Formula & Symmetry & System & Functional & Remark & Result & experiment \\
\hline
CrTaO4 & Cmmm, #65 & Nb-on-Ta substitution, 1 in 4 & PBEsol & - & DOS within ~0.4 eV of E_F 0.161 states/eV per atom; spin polarisation near the Fermi level 79.49 %; total magnetization of the cell 12 Bohr magnetons; maximum site-projected spin moment 2.731 Bohr magnetons & - \\
SnSiO4 & P2 & neutral O vacancy (site 4 of 6), 36-atom cell, from the pure elements & r2SCAN & doubtful: it includes the strain energy of another functional's geometry & energy of formation 2.51 eV & - \\
B20 NiSi(001) slab & - & 4.5 Å film & LDA & doubtful: it includes the strain energy of another functional's geometry & γ_surf 1.50 J m⁻² & - \\
InSb & - & (110) film, about 9 Å thick, with P for the outermost Sb & PBEsol & - & ⟨d_NN⟩ 2.633 Å; thickness between the outermost atoms 6.774 Å; shortest interatomic distance between a substituted site and the remainder of the film 2.546 Å & - \\
Al2In2GaP5 & Pm & - & r²SCAN+D3(BJ)-ATM & doubtful: it includes the strain energy of another functional's geometry & formation enthalpy -0.52 eV per atom & - \\
BaSeS & Cc, #9 & - & SevenNet-0+D3(BJ) (machine-learned potential) & - & lowest Γ-point phonon frequency excluding acoustic modes (imaginary reported as negative) 41.70 cm-1 & - \\
Zr2AlN3(001) slab & I4/mmm, #139 & 20.0 Å film & PBEsol & - & DOS within ~0.2 eV of E_F 0.296 states/eV per atom & - \\
HfMoS3Te & P3m1 & neutral Te vacancy, 24-atom cell & LDA & doubtful & DOS within ~0.4 eV of E_F 0.415 states/eV per atom & - \\
Li2HCl & R-3m, #166 & - & r2SCAN & - & calculated bandgap 4.66 eV & - \\
CsCl-type CsBr & Pm-3m, #221 & - & r2SCAN & - & calculated bandgap 5.17 eV & band gap = 7.3 eV (CsCl type, mostly low-temperature values) \\
ErP(001) slab & Fm-3m, #225 & 5.6 Å film & PBEsol & not the ground state & ⟨d_NN⟩ 2.778 Å; separation of the film's two opposite outermost atomic planes 2.930 Å; smallest interatomic separation 2.778 Å & - \\
fluorite-type PtAl2(111) slab & - & 3.4 Å film & PBE & - & DOS within ~0.2 eV of E_F 0.548 states/eV per atom & - \\
Rb4PdPtC4(010) slab & C2/m, #12 & 8.0 Å film & HSE06@PBE & - & E_vac − E_CBM 1.73 eV & - \\
Zr2SiGeO8 & C2, #5 & neutral Zr-site vacancy (site 2 of 2), 24-atom cell, from the pure elements & PBEsol & doubtful: it relaxed to a cell whose proportions differ from the given one's by over 8% & energy of formation 16.73 eV & - \\
ordered MgSe0.4Te0.6 & C2/m, #12 & Hg-on-Mg substitution (site 3 of 3), 1 in 15 & SevenNet-0 (machine-learned potential) & - & substitution energy E_sub 1.98 eV & - \\
RuNiSi2 & Pmn21 & Al substituting for Si (site 2 of 2), 6.25% Al & r2SCAN & - & a-axis lattice constant 3.029 Å; b 5.457 Å; length of lattice vector c 6.201 Å; mean dopant–neighbour distance over the 8 closest atoms 2.503 Å; lattice volume change on a per-atom basis 0.460 % & - \\
hexagonal close-packed Al(10-10) slab & - & 9.8 Å film & PBEsol & - & DOS within ~0.2 eV of E_F 0.457 states/eV per atom & - \\
chalcopyrite CuGaSe2(110) slab & I-42d, #122 & 7.9 Å film & PBE+D3(BJ) & - & calculated bandgap 1.12 eV & bulk CuGaSe2 (chalcopyrite, I-42d): band gap = 1.7 eV (direct) \\
B1 LiCl(110) slab & - & 12.6 Å film & rSCAN & - & E_vac − E_CBM 1.23 eV & - \\
PtCu5 & Cmmm & - & PBEsol & - & DOS within ~0.4 eV of E_F 0.340 states/eV per atom & - \\
3R-WS2 & R3m & - & optB88-vdW & - & calculated lowest direct band-gap energy E_dir 1.810 eV & smallest direct gap = 2.06 eV (3R, 77 K, A exciton transition energy, exciton binding not added) \\
PtNiGe2 & Pmc21, #26 & - & PBE & - & cell volume per atom 15.2 A^3/atom & - \\
ordered Hf0.5Zr0.5O2(010) slab & Pc, #7 & 10.1 Å film & HSE06@PBE & - & ionization potential 8.25 eV & - \\
ordered Zr0.5Ti0.5Si & Pmn21, #31 & - & PET-OMat-S (machine-learned potential) & - & G_VRH 87.88 GPa; VRH Young's modulus 218.0 GPa & - \\
B2 MnPd & Pm-3m & - & SevenNet-0 (machine-learned potential) & not the ground state & cell volume per atom 15.3 A^3/atom & volume = 15.63 Å³/atom (diffraction) \\
Bi4Sb4SeS5Te6 & Pm, #6 & - & PBE+D3(BJ) & - & average electron effective mass 0.23 m0 & - \\
Pb2CGe(11-20) slab & R3m, #160 & 6.6 Å film & r²SCAN+SOC & doubtful: it includes the strain energy of another functional's geometry & γ_surf 0.85 J m⁻² & - \\
columbite-type SnO2 & - & - & PBE0@PBE & - & calculated bandgap 3.71 eV & SnO2 (Pbcn): band gap = 3.74 eV (film, optical transmission) \\
CaMn2Ge2 & I4/mmm & (100) surface, 5.9 Å film & LDA & doubtful: it includes the strain energy of another functional's geometry & γ_surf 1.74 J m⁻² & - \\
GaAl2N3 & Cmc21 & neutral N-on-Ga antisite, 24-atom cell & PBEsol & - & average outward breathing displacement of the defect's nearest neighbours 0.023 Å; largest host-atom relaxation distance 0.248 Å & - \\
KO3Br & R3m, #160 & neutral O-site vacancy, 45-atom cell & PBE & - & average outward breathing displacement of the defect's nearest neighbours -0.209 Å; largest host-atom relaxation distance 0.311 Å & - \\
NbW3S2Se6 & P1 & - & PBEsol & doubtful & DOS within ~0.4 eV of E_F 0.271 states/eV per atom & - \\